Calculated properties

TaTiO4 in Pmn21, same cell size and shape as TiVO4 | PBE | maximum local spin moment 0.192 μB
ordered In1.5Ga0.5O3 in R3, under biaxial strain of +3% in the (0001) plane | PBE | strain perpendicular to the (0001) plane -2.596 %
SnMgO2 in Pmm2, Pmm2 configuration, 67% heteroatomic pairs | r2SCAN+D3(BJ) | ΔEf -1.9 eV per atom
Ti2La3N3O4 in I-4m2, under biaxial strain of -4.5% in the (001) plane | CHGNet 0.3.0 (machine-learned potential) | V/N 13 A^3/atom
ordered ScGa0.5Al0.5O3 in P-6m2 | PW91 | computed bandgap 3.0 eV
ordered PbZr0.5Ti0.5O3 in Pmm2, under biaxial strain of -1% in the (001) plane | PBEsol | computed direct gap Eg,dir 2.308 eV
VTi3Si8 in Pmm2 | RPBE | ΔEf -0.5 eV per atom
MgCdZn2O4 in P3m1, +2% uniaxial strain along [11-20] | PBE | a-axis lattice constant 3.358 angstrom | c lattice constant 10.91 angstrom | ρ 5.096 g cm⁻³ | avg. NN distance rNN 2.019 angstrom | minimum first-shell coordination distance d_min of Zn 1.991 angstrom | maximum first-shell Zn–neighbour separation r_max 2.043 angstrom
MnCoAg2F7 in Imma | PBE+U | maximum local spin moment 3.900 μB
InGaSSe, sheet | HSE06 | ionization potential 6.6 eV
GaCa3 in Fm-3m | SevenNet-l3i5 (machine-learned potential) (remark: without LO-TO splitting) | highest optical phonon frequency at Γ 176 cm^-1
C15 Ir2La | WC | V/N 19 A^3/atom [experiment: volume = 18.92 Å³/atom (diffraction)]
ZnSiN2 in P3m1, +1% strain along [0001], no Poisson relaxation | PBE | strain energy 1.137 meV per atom | uniaxial stress (+ tensile, − compressive) 3.257 GPa
ordered Hf0.2Zr0.8N in R-3m | PET-MAD-S 1.6 (machine-learned potential) | bulk modulus B0 210 GPa
B2 CsCl | GW (G0W0 from PBE) | computed direct gap Eg,dir 7.905 eV [experiment: band gap = 8.4 eV (approximate, exciton absorption not clearly separated, optical absorption)]
NaBiZr2O6 in P4/mmm | PBEsol | V/N 14 A^3/atom
24R-ZnS, under uniaxial strain of +2% in the [0001] direction | PBEsol | CBM effective mass 0.17 m_0 [experiment: unstrained ZnS (phase not stated): electron mass = 0.28 m_e (300 K)]
ScGaN2 in P3m1 | MACE-MPA-0 (machine-learned potential) | elastic stiffness coefficient c44 34.98 GPa | νH 0.321 | polycrystalline P-wave velocity 5.988 km/s | transverse wave speed cT in a polycrystalline solid 3.075 km/s | Debye temperature from elastic constants 435.1 K
MgCu3 in Cmmm | AM05 (remark: doubtful: it includes the strain energy of another functional's geometry) | ΔEf 0.1 eV per atom
WTiO5 in Pmn21, under uniaxial strain of -2% in the [010] direction | PBE | computed direct gap Eg,dir 1.469 eV
ordered AgTa0.5Nb0.5O3 in Amm2 | mBJ | CBM effective mass 1.72 m_0
CaMn3Ge4O12 in Im-3 | PBE+U | V/N 10 A^3/atom
As2Se3, sheet, -0.8% uniaxial strain along a shortest lattice vector | PBEsol | E_vac − E_CBM 3.8 eV
Hf5C2N3 in R-3m, -1.5% biaxial strain in the (0001) plane | PBE | a-axis lattice constant 3.194 angstrom | c lattice constant 40.02 angstrom | ρ 13.50 g cm⁻³ | avg. NN distance rNN 2.261 angstrom | minimum first-shell coordination distance d_min of N 2.249 angstrom | maximum first-shell N–neighbour separation r_max 2.311 angstrom
FeScGe in P-62m, under biaxial strain of -0.5% in the (10-10) plane | PET-OMat-S (machine-learned potential) | V/N 16 A^3/atom
MnRuGa2 in P4/mmm | BLYP (remark: doubtful: it includes the strain energy of another functional's geometry) | ΔEf 0.0 eV per atom
TlInS3 in R3m, -1% biaxial strain in the (0001) plane | PBE+D3(BJ) | a-axis lattice constant 3.840 angstrom | c lattice constant 26.14 angstrom | ρ 6.198 g cm⁻³ | avg. NN distance rNN 2.609 angstrom | minimum first-shell coordination distance d_min of Tl 2.583 angstrom | maximum first-shell Tl–neighbour separation r_max 2.910 angstrom
Ni3Pt3Fe2 in Cmmm | revTPSS | net magnetization 1.2 Bohr magnetons per atom
TlCl in Fm-3m | r2SCAN+SOC | V/N 33 A^3/atom [experiment: TlCl (Pm-3m): volume = 29.68 Å³/atom (diffraction)]
orthorhombic InS in Pnnm, Pnnm before geometry optimization | GW (G0W0 from PBE) | computed direct gap Eg,dir 2.193 eV [experiment: smallest direct gap = 2.58 eV (orthorhombic, single crystal, 10 K, optical absorption)]
ZrGeTe in P4/nmm, under uniaxial strain of -1.2% in the [001] direction | PBE+D3(BJ) | average transverse strain 0.277 %
Co2Fe15Nd2 in R-3m | PBE | V/N 14 A^3/atom